First-principles data

PBE0@PBE predicts that an isolated sheet of GeS in R3m (1 layer) (remark: doubtful) has an electron affinity of 3.4 eV. Measurements on GeS (Pnma) find an electron affinity of 4.11 eV (photoemission ionisation energy minus band gap).
r²SCAN+rVV10 gives Sb substituting for Zr in ZrWSe2Te2 in P3m1 (1 in 4) a density of states within about 0.4 eV of the Fermi level of 0.350 states/eV per atom.
DFT (LDA) gives I incorporated on the Se sublattice (site 3 of 3) in a sheet of W<sub>2</sub>MoS<sub>3</sub>Se<sub>3</sub> (16.7% I) (remark: doubtful) a work function of 4.0 eV.
DFT-PBEsol gives PtNiSi<sub>2</sub> (100) in Pmn2<sub>1</sub> (3.5 Å film) a density of states within about 0.2 eV of the Fermi level of 0.554 states/eV per atom.
LAK gives a film, in (110) orientation, of KNaH<sub>2</sub> (about 10 Å thick ({100} on the underlying cubic axes), with Ag for the outermost K) an electron affinity of 2.7 eV.
SevenNet-0 (machine-learned potential) predicts that a neutral Pt vacancy in A15 Nb3Pt in Pm-3n (32-atom cell, Nb-rich) has a defect formation energy of 2.3 eV.
PET-OMat-S (machine-learned potential) predicts that Zn<sub>4</sub>S<sub>3</sub>Se in P3m1 has an energy of formation of -0.8 eV/atom.
MACE-MPA-0 (machine-learned potential) predicts that Pb<sub>2</sub>Cd<sub>2</sub>SeS<sub>3</sub> in I4/mmm has a shear modulus (Hill average) of 24.56 GPa, a Young's modulus (Hill average) of 63.55 GPa, a highest zone-centre vibration of the computed cell of 217.7 cm⁻¹, a Poisson's ratio (Hill average) of 0.294, a longitudinal speed of sound in a polycrystal of 3.516 km/s and a transverse speed of sound in a polycrystal of 1.899 km/s.
rVV10 predicts that ScGe<sub>2</sub>SbS<sub>5</sub> in P3m1 has a hole mass (harmonic mean over directions) of 1.336 m_e.
DFT-r2SCAN predicts that MgZnBiSbN<sub>4</sub> in I-4m2 has a density of states within about 0.4 eV of the Fermi level of 0.165 states/eV per atom.
DFT-PBE gives Mg incorporated on the Li sublattice in tetragonal γ-LiAlO<sub>2</sub> (1 in 8) a theoretical widest gap near the Fermi level of 4.164 eV and a theoretical gap between filled and empty levels of 0.000 eV.
revPBE predicts that NbIrSi (001) in Pnma (7.3 Å film) has a density of states within about 0.2 eV of the Fermi level of 0.749 states/eV per atom.